formula	symmetry	system	theory	result	measured
FeCo6	C2/m	-	r2SCAN	min. plasma freq. over all directions 7.39 eV; highest Drude plasma frequency along any direction 7.56 eV; plasma frequency for light polarized along a 7.56 eV; ωp (E ∥ b) 7.39 eV; plasma frequency along the c axis 7.44 eV; root mean square Fermi velocity 5.23 10⁵ m/s	-
Ba3SeO6	R-3	wavelength: 204	HSE06 with independent particles, at long wavelengths	HSE06 independent-particle refractive index in the long-wavelength limit 1.91; static birefringence Δn (HSE06, IPA) 0.011	-
In5Se8	P-42m	-	r²SCAN+rVV10	atomic volume 29.5 Å3/atom	-
ScTaN2	P63/mmc	(10-11) surface	r2SCAN	surface energy 2.72 J/m²	-
HfTiW4	F-43m	(110) surface	r2SCAN	surface energy 3.24 J/m²	-
Fe3PaO8	Cm	-	r²SCAN+U	atomic volume 11.7 Å3/atom	-
Be2Ge2Sb3P	C2	-	HSE06	computed smallest valence-to-conduction band separation at the same k-point 0.97 eV	-
VOCl	Pmmn	-	r²SCAN+U+rVV10	total magnetic moment per atom 0.00 Bohr magnetons per atom	-
YHfZr2N4	R3m	-	the bands' velocities (r²SCAN, with PBEsol's spin-orbit correction)	Drude plasma energy at the r2SCAN level, with any correction for the spin-orbit interaction 6.66 eV	-
monticellite (CaMgSiO4)	-	-	HSE06	atomic volume 12.2 Å3/atom	volume 12.20 Å³/atom (diffraction)
LaIrSi3	I4mm	-	r2SCAN	E_f -0.89 eV atom⁻¹	-
GeSiO4	I-4	-	phonons at Γ and the response to a field (r²SCAN)	relative permittivity εr (static, AMSET input) 4.3; effective PO phonon energy ħω_PO 75 meV	-